DFT results

At the r²SCAN level, rhombohedral NaNbO3 [R3c, rhombohedral] (remark: doubtful) shows a harmonic average of the effective mass of holes over crystal directions of 3.363 m₀.
At the PBE level, SiO2 [P6222] (-0.5% uniaxial strain along [0001]) (remark: without LO-TO splitting) shows a highest Γ-point phonon frequency of 1164 cm⁻¹. When unstrained SiO2 (P42/mnm) is measured, the highest zone-centre phonon is 966.2 cm⁻¹ (Raman).
At the PBEsol level, intermetallic TiMoCu2 [P4mm, tetragonal] shows a softest optical mode frequency at q = 0 (negative if unstable) of 132.1 cm⁻¹.
At the PBEsol level, sodium bismuth oxide (NaBiO2) [R-3m, rhombohedral] shows a computed electronic band gap of 0.91 eV.